Calculated properties

| Formula | Space group | Case | Functional | Volume [Å^3/atom] | experiment |
|---|---|---|---|---|---|
| Hf3Ta2 | P3m1 | - | MACE-MPA-0 (machine-learned potential) | 20.7 | - |
| carobbiite (KF) | - | -1% strain applied along the [001] axis | PBEsol | 18.6 | unstrained KF (Fm-3m): volume 19.11 Å³/atom (diffraction) |
| TaTiS3Te | P3m1 | - | optB88-vdW | 21.6 | - |
| Li4Fe3CoO8 | R-3m | +1% uniaxial strain along [0001] | PBEsol | 8.7 | - |
| GeScInS4 | R3m | - | rVV10 | 22.7 | - |
| LuCuNCl | P3m1 | - | PBEsol | 16.6 | - |
| NbMoN2 | P-3m1 | - | r²SCAN | 10.4 | - |
| SrCaRu2O6 | I-42m | -3% strain applied along the [100] axis | PBE | 11.9 | - |